cubic DyPtBi (F-43m, no. 216), biaxial ε∥ = -1%, (001) plane by PBE => volume per atom 25.7 Å3/atom
rhombohedral TaMoC₂ (R-3m, no. 166) by PBEsol => volume per atom 10.6 Å3/atom
rutile iron(II) fluoride by PBEsol => volume per atom 11.9 Å3/atom; vs lab value: volume = 12.16 Å³/atom (diffraction)
monoclinic Ga₆AlAs₆Sb (Cm, no. 8), biaxial ε∥ = -0.8%, (001) plane by PBEsol => volume per atom 23.6 Å3/atom